Computed values

RbSbS₂ (P-1, No. 2), neutral antimony vacancy defect (Vac_Sb), Sb-rich
functional: r2SCAN+rVV10
formation energy: 2.44 eV

Ca₃Ag₅ (P-62m, No. 189), (11-21) surface
functional: r²SCAN
surface formation energy: 0.69 J/m^2

GaSb₂₄As₇S₄₈ (Cm, No. 8)
functional: HSE
computed SOC-corrected band gap: 1.90 eV

Pr₂ZnBi₄ (P-4m2, No. 115)
functional: r²SCAN
bulk modulus: 56 GPa

SmBi₂O₄Cl (P4/mmm, No. 123)
functional: r²SCAN
V/N: 17.2 Å^3/atom
measured: volume 16.90 Å³/atom (diffraction)

Lu₄Ti₃O₁₂ (P-1, No. 2), (10-2) surface
functional: r²SCAN
surface formation energy: 0.94 J/m^2

ZnTi₆N₄ (R-3m, No. 166), (0001) surface
functional: RPBE
ΔE_CO* (RPBE): -2.63 eV

Zr₂Zn₃Ga₃ (Pmmm, No. 47), (001) surface
functional: RPA, on RPBE's structures
CO adsorption energy E_ads calculated within the random-phase approximation (RPA): -0.99 eV

BiCu₈In₄Al₄Te₁₅ (P1, No. 1)
functional: HSEsol
computed band gap Eg: 0.00 eV

Sc2Si2O7 (P-1)
functional: HSE
computed band gap Eg: 5.91 eV

Cu2MgGeTe4 (I-42m)
functional: r2SCAN+rVV10
V/N: 28.1 Å^3/atom

α-AgGaO₂ (R-3m, No. 166)
functional: r²SCAN
ΔHf: -1.42 eV per atom

MnNi₅P (P4/mmm, No. 123), (100) surface
functional: r²SCAN
surface formation energy: 2.22 J/m^2

Sr₃Hf₂O₇ (Ccce, No. 68), (010) surface
functional: r²SCAN
IP: 4.36 eV

Al₂HfO₅ (Cmcm, No. 63), copper at an interstitial site (Cuᵢ)
functional: the study of a defect (r2SCAN, against HSE06's band edges)
defect formation energy for a midgap Fermi level, minimized over the allowed atomic chemical potentials: 1.75 eV
mid-gap formation enthalpy ΔHf of the Cu interstitial (Δμ_Cu = 0 relative to the element): 1.75 eV

NaGaTe₂ (I4/mcm, No. 140)
functional: r2SCAN+rVV10
ρ: 5.10 g cm⁻³
energy relative to competing phases: -3 meV per atom
cohesive energy (E_coh): 3.00 eV per atom

Fe5Al8 (I-43m)
functional: r²SCAN
net spin moment: 0.00 μ_B/atom

Sc₂Rh (I4/mmm, No. 139), (001) surface
functional: r²SCAN
surface formation energy: 1.00 J/m^2

MgHf₁₅Si₁₆ (Cm, No. 8)
functional: r²SCAN
bulk modulus: 152 GPa

Ti₂ON₂ (P1, No. 1), (011) surface
functional: HSE06, as a correction to r2SCAN
remark: about 0.9 eV less on a face of like energy; a learned potential puts a cut that couldn't be used 0.44 J/m² lower
electron affinity (EA) from the HSE06 hybrid functional: 4.46 eV
HSE06 E_vac − E_VBM at the most stable surface: 6.59 eV

Mg₅CdS₆ (C2/m, No. 12)
functional: r²SCAN
DOS effective mass of electrons mde: 0.71 m_0
hole density-of-states effective mass: 0.89 m_0
closest approach in energy of the next band to the lowest conduction band in the vicinity of the CBM: 1.89 eV
minimum directional electron effective mass: 0.36 m_0
electron effective mass in the heaviest direction: 0.42 m_0
energy separation between the CBM and the opposite-spin conduction band edge: 0.00 eV

ZnAl2Te4 (I-42m)
functional: r2SCAN+rVV10
net spin moment: 0.00 μ_B/atom

Ti₆GaC₄ (Pmmn, No. 59)
functional: r²SCAN
ρ: 4.97 g cm⁻³
energy relative to competing phases: 16 meV per atom
cohesive energy (E_coh): 6.48 eV per atom
electronic density of states at the Fermi level N(EF): 0.36 per eV per atom

CdPdAs₄O₁₂ (P-31m, No. 162), (10-13) surface
functional: r²SCAN
surface formation energy: 1.01 J/m^2